Calculated properties

compound, space group, case, functional, remark, result, observed
MgB₇, C2/m, "tin at the magnesium position (SnMg) (12-fold site), 1 of 8 replaced", DFT-r2SCAN, -, calculated widest band gap in the vicinity of the Fermi level 1.117 eV; calculated gap between the highest occupied and lowest unoccupied levels 0.000 eV, "undoped MgB7 (Imma): band gap = 1.9 eV (single crystal, UV-vis spectroscopy)"
Hf2Fe3Al, P63/mmc, "Sc substituting for Hf, 1 in 12", AM05, -, density of electronic states g(E) within roughly 0.4 eV on either side of the Fermi level 0.696 states/eV per atom; spin polarization near the Fermi level 0.06 %; net magnetic moment of the simulation cell (spin only) 19.97 μB; highest spin moment of any atom 1.402 μB, -
CePd₂Al₃, P6/mmm, "silicon at the aluminum position (SiAl), Si doping level: 16.7%", DFT-PBEsol, "doubtful: the run may have ended in a false, metastable or unconverged electronic or spin state", density of electronic states g(E) within roughly 0.4 eV on either side of the Fermi level 1.876 states/eV per atom, -
NbWGeSi₃, P4mm, -, r2SCAN+rVV10, -, density of electronic states g(E) within roughly 0.4 eV on either side of the Fermi level 0.233 states/eV per atom, -
Li₆CoO₄, P4₂/nmc, "sulfur at the oxygen position (SO), 1 of 16 replaced", DFT-r2SCAN, -, calculated widest band gap in the vicinity of the Fermi level 1.662 eV; calculated gap between the highest occupied and lowest unoccupied levels 1.662 eV, -
Ba₄InO, -, "(001)-oriented film, ~9 Å thick, indexed on the ordered crystal's axes, outermost Ba replaced by Ca", DFT-HSE06, -, calculated band gap 0.0 eV, -
Y₆RhZn₅(010) surface, Cmmm, film 14.8 angstroms in thickness, DFT-PBEsol, -, density of electronic states g(E) within roughly 0.2 eV on either side of the Fermi level 0.758 states/eV per atom, -
Ge2TeSeS5, Cm, -, r2SCAN+rVV10, -, mean Se–neighbor distance (3 nearest neighbors) 2.542 Å; mean S–neighbor distance (3 nearest neighbors) 2.520 Å, -